Simulation summary

With PET-MAD-S 1.6 (machine-learned potential), we obtain for ordered In0.5Al0.5Te [R-3m] (uniaxial strain ε = -2.4% along [11-20]) a volume of 28.4 Å³/atom.
With PBE+D3(BJ), we obtain for magnesium germanium nitride [P3m1] (biaxial ε_∥ = -0.75%, (0001) plane) a volume of 11.8 Å³/atom.
Calculations on HgPbSe2 [P4mm] (at 2 GPa) with rVV10 yield a volume of 27.3 Å³/atom.
Calculations on YAg2InH8 [I-4] with DFT-PBEsol yield a volume of 10.4 Å³/atom.
Experimentally, SrCl2 (Fm-3m) has a volume of 28.23 Å³/atom (diffraction). With DFT-PBEsol, we obtain for strontium dichloride [P42/mnm] (remark: doubtful: two programs disagree under PBEsol) a volume of 32.6 Å³/atom.
With DFT-PBEsol, we obtain for chalcopyrite ZnSnP2 [I-42d] a volume of 22.3 Å³/atom.
Calculations on CsTlF3 [Fm-3m] (biaxial ε_∥ = +1%, (001) plane) with PET-MAD-S 1.6 (machine-learned potential) yield a volume of 22.2 Å³/atom.
With PET-OMat-S (machine-learned potential), we obtain for ordered Ta0.5Nb0.5N [P-6] a volume of 11.7 Å³/atom.
With DFT-PBE, we obtain for CsTlI2 [P4/mmm] a volume of 44.8 Å³/atom.
With MACE-MPA-0 (machine-learned potential), we obtain for Sr2HfZrO6 [I4/m] (+0.8% biaxial strain in the (001) plane) a volume of 14.3 Å³/atom.
Calculations on Ga2Al2As3Bi [Pm] with RPBE yield a volume of 27.0 Å³/atom.
Calculations on SrHfSb2Te2 [P4mm] with PET-OMAD-S (machine-learned potential) yield a volume of 27.5 Å³/atom.